DFT results

1. LaBiSc₂O₆ (space group P-3m1, No. 164): AM05 hole conductivity effective mass (directional harmonic mean) 1.525 mₑ
2. δ-WN (space group P-6m2, No. 187), +5.4% shear deformation between [11-20] and [0001]: PBEsol mean density of states in a window of roughly ±0.2 eV centred on E_F 0.515 states/eV per atom, mean magnitude of the group velocity on the Fermi surface 6.822 10⁵ m/s, elastic strain energy 11.86 meV per atom, shearing stress 6.748 GPa
3. WSSe, sheet, -1.5% biaxial strain in its plane: HSE06 calculated energy band gap 2.3 eV
4. Ba₂ZrTiO₆ (space group I4/mmm, No. 139): PBEsol atomic volume 14 Å^3/atom
5. TiSi₃O₈ (space group C2/m, No. 12): PBE (remark: doubtful) conduction-band effective mass 2.44 mₑ
6. W₂CoAg (space group Pmmm, No. 47): MACE-MPA-0 (machine-learned potential) (remark: without LO-TO splitting) highest phonon wavenumber at q = 0 (without LO–TO splitting) 192 cm⁻¹
7. Bi₅AsSe₃Te₃ (space group P3m1, No. 156), biaxially strained by +2% in the (0001) plane: GFN1-xTB (tight binding) atomic volume 28 Å^3/atom
8. Ca₂SeSO₂ (space group R3m, No. 160): r2SCAN conduction-band effective mass 0.62 mₑ
9. inverse spinel MgGa₂O₄ (space group Imma, No. 74), ε_[010] = -1.6%, uniaxial: MACE-MPA-0 (machine-learned potential) elastic strain energy 2.048 meV per atom, uniaxial normal stress (compression negative) -3.916 GPa
10. Zn₂SnGeO₆ (space group R3, No. 146): rigid-ion Morse (force field) atomic volume 10 Å^3/atom
11. NbSiC₂ (space group R3m, No. 160): MACE-MPA-0 (machine-learned potential) C44 62.43 GPa
12. Sc₃Al₂N₅ (space group C2/m, No. 12), biaxially strained by +3% in the (100) plane: r2SCAN atomic volume 11 Å^3/atom
13. cubic HfO₂ (space group Fm-3m, No. 225): SCAN atomic volume 11 Å^3/atom; vs measured: volume 11.15 Å³/atom (diffraction)
14. Pb3GeSe4 (space group P4/mmm): PET-OMAD-S (machine-learned potential) atomic volume 27 Å^3/atom
15. CuPt-ordered In₂PAs (space group R3m, No. 160), biaxially strained by -1.5% in the (0001) plane: GFN1-xTB (tight binding) atomic volume 27 Å^3/atom
16. WMnCo₂P₂ (space group Pmn2₁, No. 31), biaxially strained by +1% in the (100) plane: PBEsol atomic volume 11 Å^3/atom
17. ZrN (space group F-43m, No. 216): r2SCAN atomic volume 15 Å^3/atom; vs measured: ZrN (Fm-3m): volume 11.99 Å³/atom (diffraction)
18. C40 TaSi2 (space group P6422): WC E_f -0.5 eV atom⁻¹; vs measured: formation enthalpy -27.9 kcal/mol (298 K)
19. LiCa₂Al (space group Fm-3m, No. 225): LDA (VWN) mean density of states in a window of roughly ±0.2 eV centred on E_F 0.657 states/eV per atom, mean magnitude of the group velocity on the Fermi surface 3.433 10⁵ m/s
20. GeSnSe₄, freestanding sheet, biaxial in-plane strain ε = +0.8%: LDA elastic strain energy 1.292 meV per atom, mean normal membrane stress (tension positive) 0.738 N/m
21. TiTa2Nb2Ru5 (space group P4/mmm), +3% biaxial strain in the (001) plane: r2SCAN lattice parameter a 3.155 angstrom, length of lattice vector c 15.87 angstrom, ρ_calc 11.57 g cm⁻³, avg. NN distance r_NN 2.713 angstrom, shortest Ru nearest-neighbour distance 2.696 angstrom, distance from Ru to its farthest first-shell neighbor 3.155 angstrom
22. GeSb₂Te₄, freestanding sheet, biaxial in-plane strain ε = +1%: PBE (remark: doubtful) ionization energy 4.6 eV
23. wurtzite GaN (space group P63mc), +1% biaxial strain in the (0001) plane: Stillinger-Weber (force field) atomic volume 12 Å^3/atom; vs measured: unstrained GaN (P63mc): volume 11.52 Å³/atom (diffraction)
24. TiV₂RuO₆ (space group R3, No. 146), biaxially strained by -0.5% in the (0001) plane: PBEsol ε_zz (z normal to the (0001) plane) 0.602 %
25. In₅P₃As₂ (space group I-4m2, No. 119): PBE calculated energy band gap 0.0 eV; vs measured: In5P3As2 (alloy, F-43m): band gap 0.93 eV (film, 4 K, photoluminescence)
26. γ-TiCu (space group P4/nmm): r2SCAN (remark: doubtful: it includes the strain energy of another functional's geometry) E_f -0.1 eV atom⁻¹; vs measured: formation enthalpy -22.2 kJ/mol (powder, calorimetry)
27. MoAs (space group I4₁md, No. 109): SevenNet-0 (machine-learned potential) atomic volume 16 Å^3/atom
28. Ba₈As₄OH₂ (space group I4/mmm, No. 139), +1% strain along [001], no Poisson relaxation: PBEsol elastic strain energy 0.748 meV per atom, uniaxial normal stress (compression negative) 0.797 GPa
29. Gd₂Ru₃Si₅ (space group Ibam, No. 72): PBE+U lattice parameter a 9.692 angstrom, cell length b 12.16 angstrom, length of lattice vector c 5.646 angstrom
30. ZnSnO2 (space group P21/m): rev-vdW-DF2 ρ_calc 5.823 g cm⁻³, avg. NN distance r_NN 2.046 angstrom, lattice parameter a 4.858 angstrom, cell length b 3.488 angstrom, length of lattice vector c 7.408 angstrom, angle between the a and c axes of the conventional cell 101.0 °
31. Cd₃ZnS₄ (space group Cm, No. 8), +2.4% strain along [100], no Poisson relaxation: r2SCAN conduction-band effective mass 0.16 mₑ
32. Sc₂Se₃ (space group Pnma, No. 62): PET-OMat-S (machine-learned potential) atomic volume 21 Å^3/atom